## TiMg (P4/nmm)
rVV10 results
remark: doubtful: it includes the strain energy of another functional's geometry
ΔH$_f$: 0.02 eV atom⁻¹

## Al$_5$Ni$_3$PtIr (P4mm), (110)-oriented surface, d$_{slab}$ = 6.2 Å
hybrid DFT (HSE06) results
computed bandgap: 0.00 eV

## Pt$_2$MgSrSi$_2$ (P-3m1), neutral v$_\text{Sr}$ center, 54-atom supercell
DFT-PBEsol results
electronic density of states near the Fermi level (within about 0.4 eV): 0.411 states/eV per atom

## Ni$_3$PtCo$_3$ (P6$_3$/m)
PBEsol+DMFT results
largest paramagnetic-state d-shell local moment at long times: 1.074 μB
largest unscreened (instantaneous) d-shell local moment: 1.715 μB
quasiparticle mass enhancement: 2.468

## PbS$_2$ (Pnnm), (001)-oriented surface, d$_{slab}$ = 10.9 Å
WC results
E$_{vac}$ − E$_{CBM}$: 3.88 eV

## Sn$_6$Ir$_4$Zr, (001) slab, film thickness ~10 Å, plane indexed on the ordered lattice
DFT (LDA) results
electronic density of states near the Fermi level (within about 0.2 eV): 0.497 states/eV per atom

## Ga$_2$IrRuSr (I-4m2), (100)-oriented surface, d$_{slab}$ = 12.7 Å
r2SCAN+SOC results
electronic density of states near the Fermi level (within about 0.2 eV): 0.624 states/eV per atom

## VNa$_2$KO$_4$ (I-42m), (100)-oriented surface, d$_{slab}$ = 8.6 Å
DFT-PBEsol results
E$_{vac}$ − E$_{CBM}$: 2.73 eV

## Na6OTe2 (P-3m1), neutral Na vacancy, 27-atom cell
hybrid DFT (HSE06) results
computed largest gap near E$_F$: 2.159 eV
computed HOMO-LUMO energy gap ΔE$_{HL}$: 0.079 eV
total spin moment per cell: 1 μB
maximum spin magnetic moment on a single atom: 0.387 μB

## MoW$_2$Ta$_2$ (R-3m), (0001)-oriented surface, d$_{slab}$ = 13.7 Å
DFT (r2SCAN) results
avg. NN distance r$_{NN}$: 2.673 angstrom
separation of the film's two opposite outermost atomic planes: 12.51 angstrom
minimum atomic pair distance r$_{min}$: 2.581 angstrom

## beta-Mg$_2$Si, Ni$_\text{Mg}$ center, 1 out of 16
PBEsol+DMFT results
largest paramagnetic-state d-shell local moment at long times: 0.011 μB
largest unscreened (instantaneous) d-shell local moment: 0.511 μB

## Sc2Rh4ZnGe (C2/m)
DFT (r2SCAN) results
remark: doubtful: the average over energy may be far from the value at the Fermi level itself, and can even change the other way
electronic density of states near the Fermi level (within about 0.4 eV): 0.238 states/eV per atom

## GaRhV$_6$ (Pm-3), Ag$_\text{Rh}$ center, 1 out of 4
r2SCAN+rVV10 results
substitutional energy: 2.72 eV

## monoclinic HfTaNb$_{2}$S$_{8}$ (C2/m, #12), sheet, 1 layer
MS0 results
remark: doubtful: it includes the strain energy of another functional's geometry
ΔH$_f$: -1.16 eV atom⁻¹

## ordered MoVS$_{2.5}$Te$_{1.5}$ (P3m1), Bi$_\text{Te}$ center (site 1 of 3), 1 out of 9
optB88-vdW results
remark: doubtful: it includes the strain energy of another functional's geometry
substitutional energy: 0.97 eV

## Y$_4$LaAs$_5$ (C2/m), (110)-oriented surface, d$_{slab}$ = 7.8 Å
hybrid DFT (HSE06) results
computed bandgap: 0.89 eV

## Sc$_2$Te$_3$ (Immm), (010)-oriented surface, d$_{slab}$ = 11.5 Å
hybrid DFT (HSE06) results
computed direct band gap: 1.291 eV

## ordered InTe$_{0.5}$Se$_{0.5}$ (R-3m), neutral v$_\text{In}$ center, 28-atom supercell
hybrid DFT (HSE06) results
electronic density of states near the Fermi level (within about 0.4 eV): 0.345 states/eV per atom

## PbCd2SeTe2 (Cm), (010) surface, 6.8 Å film
DFT (r2SCAN) results
computed direct band gap: 1.701 eV

## Co$_6$MoTi (P4/mmm), neutral Mo$_\text{Ti}$ center, 32-atom supercell, referenced to the pure elements
DFT-PBEsol results
formation energy: 1.00 eV

## NbW2Mo (Immm)
DFT (r2SCAN) results
electronic density of states near the Fermi level (within about 0.4 eV): 0.433 states/eV per atom
Voigt–Reuss–Hill shear modulus: 121.6 GPa
aggregate Young's modulus Y (VRH): 317.3 GPa
polycrystalline Poisson's ratio ν (Hill average): 0.305
polycrystalline longitudinal elastic wave velocity v$_l$: 5.522 km s⁻¹
transverse acoustic velocity v$_T$ in polycrystalline form: 2.926 km s⁻¹

## orthorhombic CrBiO$_3$
hybrid DFT (HSE06) results
remark: not the ground state
computed largest gap near E$_F$: 3.005 eV
computed HOMO-LUMO energy gap ΔE$_{HL}$: 3.005 eV
maximum spin magnetic moment on a single atom: 2.600 μB
experiment: CrBiO3 (monoclinic distorted perovskite, C2/c): band gap 1.4 eV (powder, soft X-ray emission and absorption), ordered moment 2.55 μB (powder, for Cr, neutron diffraction)

## Bi$_5$SbS$_4$Te$_5$ (P1), neutral v$_\text{Bi}$ center (site 2 of 5), 30-atom supercell, referenced to the pure elements
r2SCAN+D3(BJ) results
remark: doubtful
formation energy: 1.89 eV

## ordered In$_{0.625}$Ga$_{0.375}$Te$_{0.375}$Se$_{0.625}$ (P1), neutral v$_\text{Se}$ center (site 1 of 5), 32-atom supercell, referenced to the pure elements
rVV10 results
formation energy: 2.05 eV